| crystal | space group | system | functional | energy of formation [eV per atom] | measured |
|---|---|---|---|---|---|
| Cu4SnTe4 | I-4 | spin polarization neglected | r2SCAN+rVV10 | 0.08 | - |
| Mn4NbN4 | P-42m | - | r2SCAN | -0.51 | - |
| MgO | Fm-3m | - | r2SCAN | -2.97 | formation enthalpy = -601.6 kJ/mol (298 K, microcrystal) |
| Sr3Fe2B4C4AsP | Aea2 | - | r2SCAN | -0.50 | - |
| Ba3MoS6 | Cmc2_1 | - | r2SCAN | -1.61 | - |
| NaSr2TcO6 | P2_1/c | - | r2SCAN | -2.33 | - |
| Na4Li2ZrTi3Te9 | P3m1 | - | r2SCAN | -0.99 | - |
| Al3O5 | P-1 | - | r2SCAN | -3.06 | - |
| LaGaAl | P-6m2 | - | r2SCAN | -0.69 | - |
| Cd2Au2S3 | F222 | - | r2SCAN | -0.43 | - |
| BeAl2Sn2N4 | Pmc21 | - | r2SCAN+rVV10 | -0.93 | - |
| Hf4CoC2 | Cmcm | - | r2SCAN | -0.70 | - |
| ZrNbS3 | Cm | - | r2SCAN+rVV10 | -1.65 | - |
| NiGaSbS4 | P2/m | - | r2SCAN+rVV10 | -0.54 | - |
| Ag2InSbO6 | P2/m | - | r2SCAN+rVV10 | -1.09 | - |
| FeTaO4 | P21/c | - | r2SCAN+U+rVV10 | -2.48 | - |
| AuScO | R-3m | - | r2SCAN | -2.31 | - |
| CuVO3 | Im-3 | - | r2SCAN | -1.84 | - |
| Ni2Sb2Te5 | P-3m1 | - | r2SCAN+rVV10 | -0.17 | - |
| CsFeMoO5 | Pnma | - | r2SCANh | -2.06 | - |
| Li2Se | I4/mmm | - | r2SCAN | -1.39 | Li2Se (Fm-3m): formation enthalpy = -420 kJ/mol (298 K, thermochemical tables) |
| Pt17P22 | C2/c | no spin | r2SCAN+rVV10 | -0.64 | - |
| Nb2Mn4Si5 | Ibam | - | r2SCAN | -0.51 | - |
| BaYGe2 | Pmmn | - | r2SCAN | -0.64 | - |
| GeNbO | P-42_1m | - | r2SCAN | -1.46 | - |
| SrSc2SiO6 | P-1 | - | r2SCAN | -3.41 | - |
| Mn4SiSe2 | I4/mmm | - | r2SCAN | -0.56 | - |
| spinel CdCr2Se4 | Fd-3m | - | r2SCAN+rVV10 | -0.83 | - |
| PbMg2O4 | P4_122 | - | HSEsol | -1.99 | - |
| VPdCuP2 | P-4m2 | - | r2SCAN+rVV10 | -0.43 | - |
| rhombohedral BiAlO3 | R3c | - | r2SCAN | -2.26 | - |
| MnCoGe | P4/nmm | - | r2SCAN | -0.20 | - |